Task: estimate the PET-OMat-S (machine-learned potential) result for cubic BAs in F-43m (at 16 GPa).
Answer: volume 12.6 A^3/atom
Experiment gives BAs (F-43m) at ambient pressure a volume of 13.63 Å³/atom (diffraction).

Task: estimate the DFT (PBEsol) result for rock-salt NaBr in Fm-3m (+3% biaxial strain in the (111) plane).
Answer: volume 26.7 A^3/atom
When unstrained NaBr (Fm-3m) is measured, the volume is 26.64 Å³/atom (diffraction).

Q: What does DFT (PBE) give for rock-salt NbC in Fm-3m?
A: The volume is 11.3 A^3/atom.
In experiments on NbC (Fm-3m), the volume is 11.16 Å³/atom (diffraction).

Q: What does DFT (PBEsol) give for LaYCu2O4 in #10 (remark: doubtful: it relaxed to a cell whose proportions differ from the given one's by over 8%)?
A: The volume is 16.4 A^3/atom.

Q: What does DFT (r2SCAN) give for Ta2WCN2 in #156?
A: The volume is 10.7 A^3/atom.

Q: What does DFT (LDA) give for α-NiS in #194 (uniaxially strained by -2.4% along [1-100])?
A: The volume is 12.4 A^3/atom.
Measurements on unstrained NiS (P63/mmc) find a volume of 13.60 Å³/atom (diffraction).

Q: What does DFT (PBEsol) give for CaGaSiH in #156?
A: The volume is 16.4 A^3/atom.
Experimentally, it has a volume of 17.26 Å³/atom (diffraction).

Task: estimate the MEAM (force field) result for alpha-Cr (8 GPa).
Answer: volume 11.5 A^3/atom
In experiments on Cr (Im-3m) at ambient pressure, the volume is 11.99 Å³/atom (diffraction).

Q: What does DFT (LDA) give for Na5Mg in #189?
A: The volume is 30.7 A^3/atom.

Task: estimate the PET-OMat-S (machine-learned potential) result for rock-salt LuS in Fm-3m (+1.5% biaxial strain in the (001) plane).
Answer: volume 20.0 A^3/atom
In the lab, unstrained LuS (Fm-3m) shows a volume of 18.85 Å³/atom (diffraction).

Task: estimate the DFT (PBEsol) result for InPS4 in #82.
Answer: volume 23.8 A^3/atom
Experimentally, InPS4 (I-4) has a volume of 23.87 Å³/atom (diffraction).

Task: estimate the DFT (PBEsol) result for BN in F-43m (-1% biaxial strain in the (110) plane).
Answer: volume 5.8 A^3/atom
Experimentally, unstrained BN (F-43m) has a volume of 5.91 Å³/atom (diffraction).

Q: What does PET-OMAD-S (machine-learned potential) give for AlB2-type ZrB2 in P6/mmm (at 10 GPa)?
A: The volume is 9.7 A^3/atom.
Experimentally, ZrB2 (P6/mmm) at ambient pressure has a volume of 10.18 Å³/atom (diffraction).

Q: What does DFT (PBEsol) give for CsO in #194?
A: The volume is 24.5 A^3/atom.
In the lab, CsO (Immm) shows a volume of 26.11 Å³/atom (diffraction).

Q: What does PET-OMat-S (machine-learned potential) give for CaSn2Sb2 in #164?
A: The volume is 32.1 A^3/atom.

Q: What does PET-OMat-S (machine-learned potential) give for Rb2HgO2 in #139?
A: The volume is 26.0 A^3/atom.
In experiments on it, the volume is 24.39 Å³/atom (diffraction).